Computed values

[HSE06 hybrid DFT] O5 Sn2 Sr1 in Cmce: calculated energy gap = 3.15 eV
[HSE06 hybrid DFT] O9 P2 Te2 in Cc: calculated energy gap = 5.05 eV [lab value: band gap 4.3 eV]